{"compound": "Tb2Al3Si2", "space_group": "C2/m", "measured": "volume 18.96 Å³/atom (diffraction)", "method": "DFT (r2SCAN)", "atomic volume [Å³ per atom]": 19.1}
{"compound": "Y6CoTe5 (yttrium cobalt telluride)", "space_group": "C2/m", "method": "r²SCAN+rVV10", "D(EF) [per eV per atom]": 0.21}
{"compound": "C18H12F4I2N2", "space_group": "P-1", "method": "r²SCAN+rVV10", "magnitude of e²qQ/h at the I site [MHz]": 2229, "highest nuclear quadrupole resonance frequency of iodine [MHz]": 668}
{"compound": "Ca4IrIn", "space_group": "C2/c", "method": "DFT (r2SCAN)", "ΔHf [eV atom⁻¹]": -0.43}